Calculated properties

Calculations on InCrSbO6 (space group P42nm) with r²SCAN+U (remark: without LO-TO splitting) yield an ω_max(Γ) of 774 cm⁻¹.

Calculations on La3NbO7 (space group C2221) with r2SCAN (remark: has imaginary modes; without LO-TO splitting) yield an ω_max(Γ) of 784 cm⁻¹.

With r2SCAN, we obtain for CsAcMo2O8 (space group P-3m1) (remark: without LO-TO splitting) an ω_max(Γ) of 958 cm⁻¹.

With r²SCAN+rVV10, we obtain for AuAsTe (space group Pca21) (remark: without LO-TO splitting) an ω_max(Γ) of 223 cm⁻¹.

Calculations on MnFeTi2O6 (space group P1) with r²SCAN+U (remark: without LO-TO splitting) yield an ω_max(Γ) of 685 cm⁻¹.

With r2SCAN, we obtain for MgB9N (space group R-3m) (remark: without LO-TO splitting) an ω_max(Γ) of 1210 cm⁻¹.

Calculations on Gd6MoO12 (space group R-3) with r2SCAN (remark: without LO-TO splitting) yield an ω_max(Γ) of 747 cm⁻¹.

With r2SCAN, we obtain for Ba2YO3Br (space group P4/nmm) (remark: has imaginary modes; without LO-TO splitting) an ω_max(Γ) of 576 cm⁻¹.

With r²SCAN+rVV10, we obtain for Tl3Ge2Br7 (space group I4/mmm) (remark: has imaginary modes; without LO-TO splitting) an ω_max(Γ) of 166 cm⁻¹.

With r2SCAN, we obtain for SrYAgSeS2 (space group Cmcm) (remark: without LO-TO splitting) an ω_max(Γ) of 277 cm⁻¹.

With r²SCAN+rVV10, we obtain for Ge5As2Te8 (space group P-3m1) (remark: has imaginary modes; without LO-TO splitting) an ω_max(Γ) of 188 cm⁻¹.

Calculations on LiAlAs2O7 (space group C2) with r2SCAN (remark: without LO-TO splitting) yield an ω_max(Γ) of 973 cm⁻¹.

Calculations on beta-tellurium(IV) oxide (space group Pbca) with r²SCAN+rVV10 (remark: without LO-TO splitting) yield an ω_max(Γ) of 716 cm⁻¹. Measurements on TeO2 (P43212) find a highest zone-centre phonon of 786 cm⁻¹ (single crystal, 85 K, Raman scattering).

Calculations on RbAs (space group P212121) with r²SCAN+rVV10 (remark: without LO-TO splitting) yield an ω_max(Γ) of 209 cm⁻¹.

Calculations on SrTiO3 (space group P21/m) with r2SCAN (remark: without LO-TO splitting) yield an ω_max(Γ) of 841 cm⁻¹. Experimentally, SrTiO3 (cubic perovskite, Pm-3m) has a highest zone-centre phonon of 546 cm⁻¹ (earlier experimental reports).

With r2SCAN, we obtain for PbSO3 (lead sulphite) (space group Pnma) (remark: without LO-TO splitting) an ω_max(Γ) of 969 cm⁻¹. Experimentally, it has a highest zone-centre phonon of 965 cm⁻¹ (powder, infrared absorption in Nujol mull).

Calculations on C2H9N4NaO3S (space group P-1) with r²SCAN+rVV10 (remark: without LO-TO splitting) yield an ω_max(Γ) of 3632 cm⁻¹.

Calculations on Tl4PbI6 (space group Pbam) with r²SCAN+rVV10 (remark: without LO-TO splitting) yield an ω_max(Γ) of 112 cm⁻¹.

With r²SCAN+rVV10, we obtain for MgHg2CdTe4 (space group I-42m) (remark: without LO-TO splitting) an ω_max(Γ) of 250 cm⁻¹.

Calculations on TiAl3 (titanium trialuminide) (space group I4/mmm) with r2SCAN (remark: without LO-TO splitting) yield an ω_max(Γ) of 382 cm⁻¹.

Calculations on Sc3TlB (space group Pm-3m) with r2SCAN (remark: without LO-TO splitting) yield an ω_max(Γ) of 464 cm⁻¹.

Calculations on Ag3SbS4 (space group I-42m) with r2SCAN (remark: without LO-TO splitting) yield an ω_max(Γ) of 338 cm⁻¹.

With r²SCAN+rVV10, we obtain for BiO(IO3) (bismuthyl iodate) (space group Pca21) (remark: without LO-TO splitting) an ω_max(Γ) of 779 cm⁻¹.

With r²SCAN+rVV10, we obtain for Ba2Ag2ThSe5 (space group C2/m) (remark: without LO-TO splitting) an ω_max(Γ) of 202 cm⁻¹.

With r²SCAN+rVV10, we obtain for α-caesium antimony chloride (space group P-3m1) (remark: without LO-TO splitting) an ω_max(Γ) of 300 cm⁻¹. In experiments on Cs3Sb2Cl9 (orthorhombic beta phase, Pnma), the highest zone-centre phonon is 315 cm⁻¹ (single crystal, 300 K, Raman spectroscopy).

With r²SCAN+U, we obtain for CrTiAsO6 (space group P-31c) (remark: without LO-TO splitting) an ω_max(Γ) of 758 cm⁻¹.

With r2SCAN, we obtain for Nb21S8 (space group I4/m) (remark: without LO-TO splitting) an ω_max(Γ) of 416 cm⁻¹.

Calculations on LuBiO4 (space group P21/c) with r2SCAN (remark: without LO-TO splitting) yield an ω_max(Γ) of 673 cm⁻¹.

With r2SCAN, we obtain for ZnTiAs2O6 (space group Cm) (remark: without LO-TO splitting) an ω_max(Γ) of 809 cm⁻¹.

With r²SCAN+rVV10, we obtain for C10H8AgClN2 (space group C2/c) (remark: without LO-TO splitting) an ω_max(Γ) of 3179 cm⁻¹.

With PBEsol+U, we obtain for Sr4TiRuO8 (space group Cmmm) (remark: without LO-TO splitting) an ω_max(Γ) of 807 cm⁻¹.

Calculations on Na3Rh(NO2)6 (sodium rhodium nitrite) (space group R-3m) with r2SCAN (remark: without LO-TO splitting) yield an ω_max(Γ) of 1496 cm⁻¹.